Calculated properties

Compound, Symmetry, Case, expt., Theory, Remark, Result
SnSiO4, F-43m, -, -, r2SCAN, -, energy of formation -2.14 eV/atom
Ti4C3N, "Pm-3m, cubic", -, -, PBE, -, density of states within about 0.2 eV of the Fermi level 0.220 states/eV per atom
CdHg2Zn2Te5, Imm2, -, -, r²SCANh, -, calculated smallest direct gap 1.073 eV
Sn6O, P-31m, -, -, LDA, -, density of states within about 0.2 eV of the Fermi level 0.542 states/eV per atom
AgCu2Al3, "Fmm2, orthorhombic", biaxially strained by +1.6% in the (001) plane, -, r2SCAN, -, volume 15.0 Å³/atom
GeSSe, -, atomically thin sheet, -, r2SCAN, doubtful: the gap is so narrow that the bands may be crossed or inverted, calculated smallest direct gap 0.379 eV
4H-Ge, "P63/mmc, hexagonal", biaxially strained by -2% in the (0001) plane, "unstrained Ge (Fd-3m): volume = 22.64 Å³/atom (298 K, diffraction)", Tersoff (force field), -, volume 21.9 Å³/atom
CuIn, "Pm-3m, cubic", -, -, PBE, -, energy of formation 0.15 eV/atom